Simulation summary

Task: estimate the GGA-PBE result for hexagonal SrNi₂Ag₃ in P6/mmm.
Answer: calculated energy band gap 0.00 eV

Q: What does HSE give for orthorhombic Fe₄O₅ in Cmcm?
A: The calculated energy band gap is 0.00 eV.

Q: What does WC give for Pb3AsPO8 in R3m?
A: The calculated energy band gap is 3.06 eV.

Q: What does GGA-PBE give for rhombohedral In₃Ga₂P₃As₂ in R3m (pressurized to 1 GPa)?
A: The calculated energy band gap is 0.00 eV.

Task: estimate the GGA-PBE result for rhombohedral MgGeN₂ in R3m (-1% isotropic strain within the (0001) plane).
Answer: calculated energy band gap 0.21 eV
As measured, MgGeN2 (Pna21) has a band gap of 4.28 eV (film, optical transmittance).

Q: What does GGA-PBEsol give for tetragonal Sr₃ZrTi₂O₉ in P4/mmm (+1% isotropic strain within the (110) plane)?
A: The calculated energy band gap is 1.71 eV.

Task: estimate the GLLB-SC result for orthorhombic CdSnO₃.
Answer: calculated energy band gap 2.69 eV
As measured, CdSnO3 (Pnma) has a band gap of 3.0 eV (powder).

Q: What does HSE06@PBE give for monoclinic Al₂GaP₃ in Cc (+3% isotropic strain within the (001) plane)?
A: The calculated energy band gap is 2.09 eV.

Task: estimate the GW (G₀W₀@LDA) result for trigonal Zn₃S₂Se in P3m1.
Answer: calculated energy band gap 2.29 eV

Q: What does GGA-PBEsol give for orthorhombic Mn₂GaB₂ in Cmmm?
A: The calculated energy band gap is 0.00 eV.

Task: estimate the GGA-PBEsol result for orthorhombic Sn₃VS₈ in Pmm2.
Answer: calculated energy band gap 0.00 eV

Task: estimate the GW (G₀W₀@PBE) result for trigonal In₂GaP₃ in P3m1.
Answer: calculated energy band gap 1.23 eV

Task: estimate the HSEsol result for SiGe in Pmm2.
Answer: calculated energy band gap 0.98 eV
Measurements on Si0.5Ge0.5 (alloy, amorphous) find an optical gap of 1.45 eV (film, hydrogenated a-Si,Ge:H, about 50 at.% Ge, glow discharge, Tauc plot).

Task: estimate the HSE06@PBE result for WMo3Te8 in Pmm2 (-1% uniaxial strain along [100]).
Answer: calculated energy band gap 1.13 eV

Q: What does PBE0@PBE give for monoclinic Ge₄SSe₂Te in Pm?
A: The calculated energy band gap is 1.72 eV.

Q: What does RPBE give for TiSiO4 in Cmmm (-1.5% uniaxial strain along [100])?
A: The calculated energy band gap is 1.14 eV.